First-principles data

Tl2HgSnSe4 (space group I-42m) by HSE06 -> calculated least direct gap 1.13 eV, calculated band gap with spin-orbit coupling 0.91 eV, calculated least direct gap with spin-orbit coupling 0.91 eV [lab value: band gap = 1.26 eV]
H2InO6Pu (space group P-1) by r²SCAN -> energy above hull 90 meV/atom, cohesive energy 4.52 eV/atom, density 6.56 g/cm³, formation energy with spin-orbit coupling -1.836 eV/atom